DFT results

r²SCAN gives lithium peroxide [Pnma] a shear modulus of 49.4 GPa, a Young's modulus of 123 GPa, a Poisson ratio of 0.25, a density of 2.37 g/cm³, a hydrostatic bulk modulus of 81.7 GPa and a universal anisotropy index of 2.5. Measurements on Li2O2 (P63/mmc) find a density of 2.31 g/cm³ and a bulk modulus of 94.77 GPa (powder, synchrotron XRD in a diamond anvil cell to 57 GPa).
r²SCAN gives LaAg₃Au [P2₁/m] a shear modulus of 16.8 GPa, a Young's modulus of 47.2 GPa, a Poisson ratio of 0.41, a density of 10.2 g/cm³, a hydrostatic bulk modulus of 83.6 GPa and a universal anisotropy index of 3.1.
r2SCAN+rVV10 predicts that C₁₄H₁₆N₂ [P2₁/c] has a shear modulus of 5.5 GPa, a Young's modulus of 14.4 GPa, a Poisson ratio of 0.32, a density of 1.31 g/cm³, a hydrostatic bulk modulus of 12.6 GPa and a universal anisotropy index of 2.3.
r²SCAN predicts that BaB4O6F2 [Cc] has a shear modulus of 20.0 GPa, a Young's modulus of 50.9 GPa, a Poisson ratio of 0.27, a density of 2.71 g/cm³, a hydrostatic bulk modulus of 25.4 GPa and a universal anisotropy index of 16.
r²SCAN gives La₅Cu₅O₁₃ [P4/m] a shear modulus of 69.8 GPa, a Young's modulus of 183 GPa, a Poisson ratio of 0.31, a density of 7.24 g/cm³, a hydrostatic bulk modulus of 160 GPa and a universal anisotropy index of 0.29.
r²SCAN predicts that Hf₃MnFe₈ [R3m] has a shear modulus of 93.2 GPa, a Young's modulus of 233 GPa, a Poisson ratio of 0.25, a density of 10.2 g/cm³, a hydrostatic bulk modulus of 154 GPa and a universal anisotropy index of 0.10.
r2SCAN+rVV10 predicts that C₈H₈N₁₈O₈ [P1̄] has a shear modulus of 7.5 GPa, a Young's modulus of 20.0 GPa, a Poisson ratio of 0.33, a density of 1.95 g/cm³, a hydrostatic bulk modulus of 17.5 GPa and a universal anisotropy index of 15.
r²SCAN gives Ti4GaSn [C2/m] a shear modulus of 71.1 GPa, a Young's modulus of 179 GPa, a Poisson ratio of 0.26, a density of 6.12 g/cm³, a hydrostatic bulk modulus of 125 GPa and a universal anisotropy index of 1.1.
r2SCAN+rVV10 gives Li₃VO₄·8H₂O [P1] a shear modulus of 14.0 GPa, a Young's modulus of 37.8 GPa, a Poisson ratio of 0.35, a density of 1.70 g/cm³, a hydrostatic bulk modulus of 42.7 GPa and a universal anisotropy index of 0.25.
r²SCAN gives η-Nb3Fe3N [Fd-3m] a shear modulus of 116 GPa, a Young's modulus of 295 GPa, a Poisson ratio of 0.27, a density of 8.16 g/cm³, a hydrostatic bulk modulus of 217 GPa and a universal anisotropy index of 0.04.
r²SCAN predicts that CsCr₅S₈ [C2/m] has a shear modulus of 40.2 GPa, a Young's modulus of 99.7 GPa, a Poisson ratio of 0.24, a density of 3.99 g/cm³, a hydrostatic bulk modulus of 62.3 GPa and a universal anisotropy index of 0.51.
r²SCAN predicts that La₂Ag₂Zn [C2/m] has a shear modulus of 11.7 GPa, a Young's modulus of 32.8 GPa, a Poisson ratio of 0.40, a density of 7.24 g/cm³, a hydrostatic bulk modulus of 52.7 GPa and a universal anisotropy index of 0.30.
r2SCAN+rVV10 gives Sc₇CI₁₂ [R3] a shear modulus of 16.4 GPa, a Young's modulus of 39.4 GPa, a Poisson ratio of 0.20, a density of 4.96 g/cm³, a hydrostatic bulk modulus of 21.8 GPa and a universal anisotropy index of 0.28.
r²SCAN predicts that Ca₂YSbO₆ [R3̄] has a shear modulus of 77.0 GPa, a Young's modulus of 196 GPa, a Poisson ratio of 0.27, a density of 4.80 g/cm³, a hydrostatic bulk modulus of 140 GPa and a universal anisotropy index of 0.27.
r²SCAN gives CaYCuGa [F4̄3m] a shear modulus of 29.0 GPa, a Young's modulus of 74.6 GPa, a Poisson ratio of 0.29, a density of 4.88 g/cm³, a hydrostatic bulk modulus of 58.6 GPa and a universal anisotropy index of 1.6.
r2SCAN+rVV10 gives Sn₄Sb₃Se [Cmmm] a shear modulus of 29.1 GPa, a Young's modulus of 75.1 GPa, a Poisson ratio of 0.29, a density of 6.85 g/cm³, a hydrostatic bulk modulus of 59.8 GPa and a universal anisotropy index of 1.4.
r²SCAN predicts that Ba₂In₃Ge₂ [C2/m] has a shear modulus of 17.2 GPa, a Young's modulus of 44.2 GPa, a Poisson ratio of 0.28, a density of 6.12 g/cm³, a hydrostatic bulk modulus of 32.6 GPa and a universal anisotropy index of 1.1.
r2SCAN+rVV10 gives C₁₇H₁₂ClNO [P1̄] a shear modulus of 4.3 GPa, a Young's modulus of 11.6 GPa, a Poisson ratio of 0.34, a density of 1.47 g/cm³, a hydrostatic bulk modulus of 10.9 GPa and a universal anisotropy index of 5.3.
r²SCAN gives LaRuCu [Imma] a shear modulus of 24.7 GPa, a Young's modulus of 69.4 GPa, a Poisson ratio of 0.40, a density of 9.26 g/cm³, a hydrostatic bulk modulus of 115 GPa and a universal anisotropy index of 1.5.
r²SCAN gives La4Zn3Al [R-3m] a shear modulus of 25.6 GPa, a Young's modulus of 65.3 GPa, a Poisson ratio of 0.27, a density of 6.03 g/cm³, a hydrostatic bulk modulus of 48.2 GPa and a universal anisotropy index of 1.1.
r²SCAN predicts that Ba₃SrPt₈ [R3m] has a shear modulus of 45.3 GPa, a Young's modulus of 121 GPa, a Poisson ratio of 0.33, a density of 13.6 g/cm³, a hydrostatic bulk modulus of 119 GPa and a universal anisotropy index of 0.11.
r²SCAN predicts that Ca2InRhO6 [P21/c] has a shear modulus of 68.3 GPa, a Young's modulus of 179 GPa, a Poisson ratio of 0.31, a density of 5.39 g/cm³, a hydrostatic bulk modulus of 157 GPa and a universal anisotropy index of 0.12.
r²SCAN predicts that PtGaAl [F4̄3m] has a shear modulus of 33.3 GPa, a Young's modulus of 92.6 GPa, a Poisson ratio of 0.39, a density of 9.37 g/cm³, a hydrostatic bulk modulus of 141 GPa and a universal anisotropy index of 0.28.
r²SCAN gives Ti₄Nb₃Pd [Pmmm] a shear modulus of 24.3 GPa, a Young's modulus of 68.7 GPa, a Poisson ratio of 0.41, a density of 7.08 g/cm³, a hydrostatic bulk modulus of 134 GPa and a universal anisotropy index of 0.61.